DFT results

Compound	Space group	Case	Method	Volume [Å³/atom]	observed
KCdSb	#129	uniaxially strained by +1.5% along [110]	AM05	31.9	-
Pt5InAs	#123	+3% (100) biaxial strain	MACE-MPA-0 (machine-learned potential)	17.0	-
ScAuH2F2	#160	at 4.5 gigapascals	MACE-MPA-0+D3(BJ) (machine-learned potential)	11.8	-
AgBSi	#194	at 10 gigapascals	optB86b-vdW	13.0	-
CoNi4Si10	I4/m	-	SevenNet-l3i5 (machine-learned potential)	13.2	-
WNb3Se7Te	#156	+1.5% (0001) biaxial strain	PBE+D3(BJ)	21.9	-
alpha-titanium aluminum carbide 312	-	-	PET-OMAD-S (machine-learned potential)	12.4	-
Ge7Si5	#156	-1.5% (10-10) biaxial strain	DFT (r2SCAN)	21.0	-
Mn2PtPd5	#123	-	DFT (r2SCAN)	14.9	-
rhombohedral trinickel disulfide	-	uniaxially strained by -0.8% along [11-20]	DFT (PBEsol)	12.8	unstrained Ni3S2 (R32): volume 13.50 Å³/atom (diffraction)
Ti2AlN3	#164	at 8 gigapascals	MACE-MPA-0 (machine-learned potential)	8.9	-
Ge2HfSnO6	#107	at 6 gigapascals	DFT (r2SCAN)	12.9	-
rock salt zinc telluride	-	-	DFT (PBE)	23.8	ZnTe (F-43m): volume 28.22 Å³/atom (diffraction)
rock salt mercury(II) oxide	#225	-	DFT (PBE)	15.0	HgO (Imm2): volume 16.13 Å³/atom (diffraction)
PrFe2Co2Ge2	#58	-	DFT (PBE)	15.3	-
AlW2Mo3	Pm	+2% biaxial strain in the (100) plane	DFT (PBEsol)	15.7	-